With DFT (PBEsol), we obtain for anti-K2NiF4-type K4OBr2 (+3% uniaxial strain along [110]) an elastic strain energy of 1.685 meV per atom and a uniaxial stress (+ tensile, − compressive) of 0.611 GPa.
With HSE06 hybrid DFT, we obtain for Y3Li4Ge4 (Immm) an average DOS within approximately ±0.4 eV of the Fermi level of 0.192 states/eV per atom.
With DFT (PBEsol), we obtain for orthorhombic ZrSn5Ga2O2 (Amm2) a formation enthalpy of -0.54 eV atom⁻¹.
With DFT-LDA, we obtain for monoclinic C2H6O6 (P2_1/c) a directionally averaged hole effective mass (harmonic mean) of 1.810 mₑ.
Calculations on monoclinic ordered Rb2Na0.5Li0.5BP2 (Cm) with GW (G0W0@HSE06) yield a computed energy gap of 3.15 eV.
Calculations on rhombohedral Ag6Co (R-3) with DFT (PBEsol) yield a bulk modulus B of 127 GPa.
In experiments on Zr (P63/mmc), the shear modulus is 35.2 GPa (298 K) and the Young's modulus is 96.5 GPa (298 K). Calculations on cubic zirconium (Fm-3m) with r2SCAN meta-GGA yield an average DOS within approximately ±0.4 eV of the Fermi level of 1.409 states/eV per atom, a shear modulus (VRH average) of 35.37 GPa, a Hill Young's modulus E_H of 93.79 GPa, an elastic constant C11 of 148.1 GPa, an elastic constant C12 of 44.56 GPa and an elastic constant C13 of 76.55 GPa.
Calculations on trigonal BaKNiF6 (P312) with DFT (PBEsol) yield an atomic volume of 17.0 Å^3/atom.
With HSE06 hybrid DFT, we obtain for monoclinic ordered ZrPtSn0.25Ge0.25Si0.5 (Pm) (-1.2% uniaxial strain along [001]) a lattice constant a of 7.566 Å, a b-axis length of 4.381 Å, a c of 7.475 Å, a volumetric mass density of 9.874 g/cc, a mean NN distance of 2.617 Å and a shortest Ge–neighbor distance in the first coordination shell of 2.663 Å.
With CAM-B3LYP, we obtain for monoclinic ordered SnCd2Se1.5Te1.5 (Cm) a computed energy gap of 3.54 eV.
With DFT (PBEsol), we obtain for orthorhombic BaPdS2 (Cmcm) (-3% biaxial strain in the (001) plane) (remark: doubtful) a CBM effective mass of 0.53 mₑ.
With r²SCAN+rVV10, we obtain for trigonal Pt2ZrS3Te3 (P3m1) (on the lattice of Hf2ZrS3Te3) a mean NN distance of 2.596 Å and an avg. NN distance at the Pt site (6 neighbors) of 2.557 Å.
Calculations on tetragonal Ba2In7Sn (P-4m2) (at 1 GPa) with DFT (PBEsol) yield an atomic volume of 28.8 Å^3/atom.
With r²SCAN+D3(BJ), we obtain for trigonal Ta2Sn3S10 (P-3m1) an atomic volume of 21.5 Å^3/atom.
Calculations on W4CoAl3 (Cm) (on the lattice of Ti4CoAl3) with r2SCAN meta-GGA yield a mean NN distance of 2.645 Å and a mean radius of the first coordination shell around the tungsten site of 2.852 Å.
With r2SCAN meta-GGA, we obtain for rhombohedral ordered Hg0.25Zn0.75S0.25Te0.75 (R3m) (-0.75% biaxial strain in the (0001) plane) an atomic volume of 27.6 Å^3/atom.
Calculations on AgAuSrO2 (C2/c) with DFT (PBEsol) yield a lowest optical phonon frequency at Γ (imaginary shown as negative) of 43.57 1/cm, a ⟨ε_∞⟩ of 6.591 and a directionally averaged long-wavelength refractive index of 2.567.
Calculations on tetragonal YNi4Si6 (I-42m) with rev-vdW-DF2 yield an average DOS within approximately ±0.4 eV of the Fermi level of 0.407 states/eV per atom.
Calculations on trigonal Sn2GeSeTe2 (P3m1) (-3% biaxial strain in the (0001) plane) with DFT (PBEsol) yield an elastic strain energy of 11.83 meV per atom and an average in-plane stress (tensile positive) of -1.187 GPa.
With TM, we obtain for tetragonal ordered Sr2Ir2GaSi0.5Ge0.5 (I4mm) (+2.4% uniaxial strain along [100]) an average DOS within approximately ±0.4 eV of the Fermi level of 0.488 states/eV per atom.
Calculations on orthorhombic HRhS2 (Pmn2_1) with TASK yield a median energy of optical transitions of 2.397 eV.
Calculations on monoclinic Sn3ZrS4Se4 (P2/m) with PET-MAD-S 1.6+D3(BJ) (machine-learned potential) yield a lowest optical phonon frequency at Γ (imaginary shown as negative) of 31.46 1/cm.
With SCAN+rVV10, we obtain for trigonal ordered NbS0.5Se0.5Te (P3m1) (+1% biaxial strain in the (0001) plane, other dimensions held) an average DOS within approximately ±0.4 eV of the Fermi level of 0.725 states/eV per atom.
In the lab, Ga2Te5 (I4/m) shows a smallest direct gap of 1.36 eV (film, optical absorption corrected for scattering). With GW (G0W0@HSE06), we obtain for tetragonal digallium pentatelluride (I4/m) a computed energy gap of 1.86 eV.
With PET-MAD-S 1.6 (machine-learned potential), we obtain for trigonal CsHgScF6 (P312) a formation enthalpy of -3.13 eV atom⁻¹.
With r²SCAN+D3(BJ), we obtain for Sn2VSe5S (Cm) an avg. NN distance at the V site (6 neighbors) of 2.517 Å.
With rVV10, we obtain for monoclinic Nb2Mo3Se10 (Cm) (-3.6% biaxial strain in the (001) plane) an average DOS within approximately ±0.4 eV of the Fermi level of 0.341 states/eV per atom, an elastic strain energy of 22.67 meV per atom and an average in-plane stress (tensile positive) of -5.105 GPa.
With HSE06 hybrid DFT, we obtain for monoclinic MgSn2Se3 (C2/m) (C2/m order) a formation enthalpy of -0.69 eV atom⁻¹.
Calculations on tetragonal Ti2Ir3CuSi4 (P-4m2) with OFR2 yield a formation enthalpy of -0.61 eV atom⁻¹.
With MACE-MPA-0 (machine-learned potential), we obtain for monoclinic K4RuO4 (C2/m) a formation enthalpy of -1.35 eV atom⁻¹.
With PBEsol+D3, we obtain for monoclinic CdIn4Se7 (C2/c) (remark: doubtful: it includes the strain energy of another functional's geometry) a formation enthalpy of -0.41 eV atom⁻¹.
Calculations on BaSr2Ti3O9 (P-3m1) (+2.4% biaxial strain in the (0001) plane) with r2SCAN meta-GGA yield a directionally averaged hole effective mass (harmonic mean) of 1.253 mₑ, an elastic strain energy of 15.94 meV per atom and an average in-plane stress (tensile positive) of 8.736 GPa.